Simulation summary

compound & space group & system & functional & remark & result & lab value \\
\hline
InB3N4 & Amm2 & - & PBEsol & doubtful & me* 0.40 m_0 & - \\
C10H8Br2Cl2N2Pt & P-1 & - & optB88-vdW & - & volume per atom 12.8 Å³/atom & volume = 13.07 Å³/atom (150 K, diffraction) \\
NaCs2NF6 & Fm-3m & - & r2SCAN+D4+SOC & - & me* 1.64 m_0 & - \\
ZnCdPb2Se4 & Pm & external pressure of 1 GPa & DSH & - & calculated bandgap 2.00 eV & - \\
Al4Ga3CuCa2 & P-4m2 & - & vdW-DF3-opt1 & - & volume per atom 18.9 Å³/atom & - \\
Zr2Si & I4/mcm & uniaxial [001] strain of +1.5% & r2SCAN & - & volume per atom 19.5 Å³/atom & unstrained Zr2Si (I4/mcm): volume = 19.29 Å³/atom (diffraction) \\
cubic double perovskite NbAlSr2O6 & - & (001) biaxial strain, ε = +3% & HSE06 & - & calculated bandgap 4.42 eV & - \\
Cu3Ga & Fm-3m & - & r2SCAN+SOC & - & formation energy from the elements -0.09 eV per atom & - \\